DFT results

HSE12s run on half-Heusler TaIrGe (110), thickness t = 6.3 Å finished: theoretical bandgap = 0.00 eV; vs experiment: bulk TaIrGe (cubic half-Heusler (LiAlSi-type), F-43m): band gap 1.64 eV (ceramic, 300 K, UV-vis diffuse reflectance)
GGA-PBEsol run on trigonal Zr3MoAl2N2 (P3m1, trigonal) finished: theoretical bandgap = 0.00 eV
SevenNet-l3i5 (machine-learned potential) run on tetragonal V2Co2SiGe (P-4m2, tetragonal) finished: atomic volume = 13.8 Å³/atom
DFT-LDA run on rhombohedral HfTeH2 (R3m, rhombohedral) finished: theoretical bandgap = 0.18 eV
GGA-PBEsol run on Ti3GeO8 (P2), neutral O interstitial, 24-atom cell, from the pure elements finished: E_f = 2.01 eV
r²SCAN run on orthorhombic WMo2Si6 (001) (Fmmm, orthorhombic), thickness t = 13.6 Å finished: average DOS within approximately ±0.2 eV of the Fermi level = 0.302 states/eV per atom
HISS run on monoclinic Ca2YO3 (C2/m, monoclinic) finished: theoretical bandgap = 0.00 eV
optB88-vdW run on orthorhombic Y7Pd2Se2 (010) (Imm2, orthorhombic), thickness t = 22.7 Å finished: average DOS within approximately ±0.2 eV of the Fermi level = 1.046 states/eV per atom